Calculated properties

When TiC (Fm-3m) is measured, the resistivity is 68 μΩ cm (295 K, handbook value).
Q: What does r2SCAN meta-GGA give for rock-salt TiC (space group Fm-3m)?
A: The electron-phonon resistivity at 300 K is 11.8 uOhm cm.

In experiments on CuZn (Pm-3m) at ambient pressure, the resistivity is 5 μΩ cm.
Task: estimate the DFT (PBEsol) result for β′-CuZn (at 12 gigapascals).
Answer: electron-phonon resistivity at 300 K 3.3 uOhm cm

As measured, unstrained RuAl (Pm-3m) has a resistivity of 14.3 μΩ cm (polycrystal, 300 K, van der Pauw).
Task: estimate the DFT (PBEsol) result for CsCl-type RuAl (biaxially strained by +1.6% in the (001) plane).
Answer: electron-phonon resistivity at 300 K 7.2 uOhm cm

Task: estimate the DFT (PBEsol) result for L12 HfIr₃.
Answer: electron-phonon resistivity at 300 K 11.0 uOhm cm

Task: estimate the DFT (PBEsol) result for LaPt5 (space group P6/mmm) (on the lattice of LaZn5).
Answer: electron-phonon resistivity at 300 K 20.4 uOhm cm

As measured, unstrained Ta (Im-3m) has a resistivity of 13.5 μΩ cm (bulk).
Q: What does DFT (PBEsol) give for Ta (space group Im-3m) (+1% biaxial strain in the (001) plane, other dimensions held)?
A: The electron-phonon resistivity at 300 K is 13.5 uOhm cm.

When unstrained YZn (β' (ordered beta-brass type), Pm-3m) is measured, the resistivity is 30 μΩ cm (single crystal, 298 K, approximate value).
Task: estimate the DFT (PBEsol) result for B2 YZn (ε_[001] = +3%, uniaxial).
Answer: electron-phonon resistivity at 300 K 64.0 uOhm cm

In the lab, Ag2F (P-3m1) shows a resistivity of 90.9 μΩ cm (in the basal plane, 295 K, conductivity, along metallic layers).
Q: What does DFT (PBEsol) give for silver subfluoride (Ag2F) (space group P-3m1)?
A: The electron-phonon resistivity at 300 K is 14.0 uOhm cm.

Experiment gives LuH2 (cubic fluorite, Fm-3m) at ambient pressure a resistivity of 9.3 μΩ cm (295 K, four-probe resistivity).
Q: What does DFT (PBEsol) give for fluorite-type LuH₂ (at 4 gigapascals)?
A: The electron-phonon resistivity at 300 K is 11.0 uOhm cm.

Task: estimate the DFT (PBEsol) result for WGe (space group P6̄m2).
Answer: electron-phonon resistivity at 300 K 13.1 uOhm cm

In experiments on unstrained Ag (fcc, Fm-3m), the resistivity is 1.6 μΩ cm (293 K).
Task: estimate the r2SCAN meta-GGA result for Ag (+1.5% shear deformation between [110] and [001]).
Answer: electron-phonon resistivity at 300 K 1.8 uOhm cm

Task: estimate the r2SCAN meta-GGA result for TiTaN₂ (space group P6̄m2) (keeping the HfTaN₂ lattice) (remark: doubtful: the k-mesh, or the interpolation on it, may be too coarse).
Answer: electron-phonon resistivity at 300 K 78.1 uOhm cm

In experiments on Ti2AlN (P63/mmc), the resistivity is 35.002 μΩ cm (MAX phase, polycrystal, conductivity of a pellet).
Task: estimate the r2SCAN meta-GGA result for MAX-phase Ti₂AlN.
Answer: electron-phonon resistivity at 300 K 18.2 uOhm cm

Q: What does r2SCAN meta-GGA give for B2 ScCu (space group Pm-3m)?
A: The electron-phonon resistivity at 300 K is 22.5 uOhm cm.

Q: What does r2SCAN meta-GGA give for L11 PtCu (space group R3̄m)?
A: The electron-phonon resistivity at 300 K is 3.3 uOhm cm.

As measured, unstrained Na (Im-3m) has a resistivity of 4.35 μΩ cm (273 K).
Task: estimate the DFT (PBEsol) result for body-centered cubic Na (+2.25% shear deformation between [110] and [001]).
Answer: electron-phonon resistivity at 300 K 3.6 uOhm cm

Q: What does DFT (PBEsol) give for φ-AgIn2 (space group I4/mcm)?
A: The electron-phonon resistivity at 300 K is 10.0 uOhm cm.

Experiment gives unstrained HfN (rock-salt, Fm-3m) a resistivity of 33 μΩ cm (bulk, approximate).
Q: What does r2SCAN meta-GGA give for HfN (space group P6₃/mmc) (keeping the NbN lattice)?
A: The electron-phonon resistivity at 300 K is 13.6 uOhm cm.

Task: estimate the DFT (PBEsol) result for InCu₂Sn (space group P6̄m2).
Answer: electron-phonon resistivity at 300 K 5.9 uOhm cm

Experimentally, unstrained NiB (Cmcm) has a resistivity of 50 μΩ cm (298 K).
Q: What does DFT (PBEsol) give for CrB-type NiB (biaxially strained by -0.8% in the (100) plane)?
A: The electron-phonon resistivity at 300 K is 9.7 uOhm cm.

Q: What does DFT (PBEsol) give for Ti₂VCN₂ (space group I4/mmm)?
A: The electron-phonon resistivity at 300 K is 24.4 uOhm cm.

Experimentally, Mo (Im-3m) has a resistivity of 5.3 μΩ cm (295 K, bulk pure metal).
Q: What does DFT (PBEsol) give for Mo (remark: doubtful)?
A: The electron-phonon resistivity at 300 K is 5.3 uOhm cm.

Q: What does r2SCAN meta-GGA give for CdPd (space group P6̄m2)?
A: The electron-phonon resistivity at 300 K is 5.7 uOhm cm.

Task: estimate the DFT (PBEsol) result for NiAs-type NiS.
Answer: electron-phonon resistivity at 300 K 40.8 uOhm cm